Calculated properties

When InAl2As3 (P3m1) is calculated with PBE0@PBE, the theoretical smallest direct gap is 2.197 eV.
When Li6NBr3 (I4/m) is calculated with HSE06@PBE, the theoretical smallest direct gap is 3.502 eV.
We ran HSE06@PBE on GaAl4BN6 (Cm) and found that its theoretical smallest direct gap is 4.762 eV.
When Al4PAs2Sb (Pm) (-0.75% biaxial strain in the (010) plane) is calculated with MS2, the theoretical smallest direct gap is 1.282 eV.
When a 2D sheet of ordered ZrS1.5Se0.5 is calculated with DFT (r2SCAN), the theoretical smallest direct gap is 1.288 eV.
When Cd3MgTe2Se2 (Pm) is calculated with HSE06@PBE, the theoretical smallest direct gap is 1.235 eV.
When HfGe2SiO8 (C2) is calculated with HSE06@PBE, the theoretical smallest direct gap is 6.219 eV.
When ordered Zr0.25Ti0.75O2 (C222) is calculated with GW (G0W0@PBE), the theoretical smallest direct gap is 3.685 eV.
We ran DFT-PBE on Y2ScInN4 (I-4m2) (+4.5% equibiaxial strain in (001), other strain components zero) and found that its theoretical smallest direct gap is 0.866 eV.
When ordered AlSe0.75S0.25 (P3m1) (lattice fixed to that of Ga4Se3S) is calculated with hybrid DFT (HSE06), the theoretical smallest direct gap is 2.681 eV.
When WSTe (R3m) (applied [0001]–[1-100] shear of +2.25%) is calculated with LDA (VWN), the theoretical smallest direct gap is 1.624 eV.
We ran PBE+D3 on BiSb3SeTe5 (Cm) (-4.5% (100) biaxial strain) (remark: doubtful: the gap is so narrow that the bands may be crossed or inverted) and found that its theoretical smallest direct gap is 0.182 eV.
When ordered MgBr1.5I0.5 (P3m1) (at 2 GPa) is calculated with GW (G0W0@LDA), the theoretical smallest direct gap is 4.735 eV.
We ran r2SCAN+rVV10 on barium monoferrite (BaFe2S4) (+1.6% (001) biaxial strain) and found that its theoretical smallest direct gap is 1.532 eV.
We ran HSE06+D3(BJ) on a sheet of GaI3 (on the lattice of InI3) and found that its theoretical smallest direct gap is 2.445 eV.
We ran AM05 on MgSnTa2O8 (Amm2) and found that its theoretical smallest direct gap is 2.376 eV.
We ran DFT-PBE on BiFe2AlO6 (R3) (-1.5% (0001) biaxial strain) and found that its theoretical smallest direct gap is 0.649 eV.
We ran rVV10 on AlB3N4 (P-6m2) and found that its theoretical smallest direct gap is 3.507 eV.
We ran HSE06@PBE on barium calcium tungsten oxide (Ba2CaWO6) (I4/m) and found that its theoretical smallest direct gap is 4.661 eV. Measurements on it find an optical gap of 3.6 eV (at room temperature, from the onset of optical absorption).
When ZnSn3O4 (P4mm) (at 4.5 GPa) is calculated with HSE06@PBE, the theoretical smallest direct gap is 2.244 eV.
We ran DFT-PBE on KAgO (I4/mmm) and found that its theoretical smallest direct gap is 1.635 eV.
We ran hybrid DFT (HSE06) on CaBaTi2O6 (P4mm) (lattice fixed to that of CaPbTi2O6) and found that its theoretical smallest direct gap is 3.913 eV.
When alpha-quartz silicon(IV) oxide is calculated with GW (G0W0@PBE), the theoretical smallest direct gap is 9.067 eV. When SiO2 (P42/mnm) is measured, the optical gap is 8.75 eV (single crystal, 290 K, optical absorption threshold).
When ordered In0.5Al0.5N (R3m) is calculated with hybrid DFT (HSE06), the theoretical smallest direct gap is 1.824 eV. As measured, In0.5Al0.5N (alloy, wurtzite, P63mc) has an optical gap of 2.56 eV (film, sputtered on sapphire, degenerate n-type 10^20-10^21 cm-3, Burstein-Moss shifted).
We ran GW (G0W0@PBE) on ordered Ga0.5Al0.5N (P3m1) and found that its theoretical smallest direct gap is 4.047 eV.
When K2S2O4ClF (Pm) is calculated with DFT-PBEsol, the theoretical smallest direct gap is 1.834 eV.
When lanthanum yttriate (LaYO3) (P3m1) is calculated with GW (G0W0@PBEsol), the theoretical smallest direct gap is 6.233 eV.
We ran PBE0 on Li5SbO (F-43m) and found that its theoretical smallest direct gap is 2.041 eV.
We ran DFT (r2SCAN) on Ca3ZrSn2O9 (Cmmm) and found that its theoretical smallest direct gap is 3.831 eV.
When ordered AlSb0.5As0.5 (P-4m2) is calculated with DFT (LDA), the theoretical smallest direct gap is 0.784 eV.
When a sheet of WSSe (+1% biaxial strain in its plane) is calculated with PBE+SOC, the theoretical smallest direct gap is 1.305 eV.
We ran HSE06@PBE on HfSnSiGeO8 (I-4m2) and found that its theoretical smallest direct gap is 4.356 eV.